First-principles data

Formula  Space group  Case  Theory  Remark  Heat of formation [eV atom⁻¹]  expt.
PbMgSe2  P4/mmm  -  DFT (PBEsol)  -  -0.5  -
tetragonal Al$_{4}$MoNiRu$_{2}$  P4mm, #99  -  hybrid DFT (HSE06)  -  -0.6  -
tetragonal GeNi$_{2}$SiZr  I4mm, #107  -  TM  doubtful: it includes the strain energy of another functional's geometry  -0.8  -
Be2C3  Pnnm  -  MACE-MPA-0 (machine-learned potential)  doubtful: it relaxed to a cell whose proportions differ from the given one's by over 8%  0.4  -
monoclinic Li$_{5}$O$_{4}$Ru  C2/m, #12  -  MACE-MPA-0 (machine-learned potential)  -  -1.7  -
orthorhombic MoSe$_{8}$Ta$_{3}$  Imm2, #44  -  r²SCAN+D3(BJ)  -  -0.9  -
MgAgZn2Se4  P1  -  optPBE-vdW  doubtful: it includes the strain energy of another functional's geometry  -0.6  -
rhombohedral Mo$_{3}$PtS$_{4}$Te$_{4}$  R3m, #160  -  DFT (PBEsol)  -  -0.5  -
tetragonal AuCrPt$_{6}$  P4/mmm, #123  spins ferromagnetic  DFT (r2SCAN)  -  -0.2  -
trigonal ordered W$_{0.5}$Mo$_{0.5}$Se$_{3}$  P3m1, #156  -  DFT (PBEsol)  -  0.2  -
Si3GeC4  Cm  Cm order with 42% unlike pairs  hybrid DFT (HSE06)  -  -0.1  -
orthorhombic Ba$_{3}$Ge$_{2}$Sn$_{2}$  Immm, #71  -  DFT (PBEsol)  -  -0.6  -
rocksalt PSc  -  -  PET-OMAD-S (machine-learned potential)  -  -1.6  formation enthalpy -343 kJ/mol (298 K, Knudsen effusion at 1767-2209 K)
MgZrPd2  Fm-3m  -  RPA@r²SCAN  -  -0.7  -
rhombohedral BaBi$_{2}$O$_{6}$Zr  R3, #146  -  hybrid DFT (HSE06)  -  -2.2  -
tetragonal GeHf$_{3}$O$_{8}$  I$\bar{4}$2m, #121  -  DFT (r2SCAN)  -  -3.3  -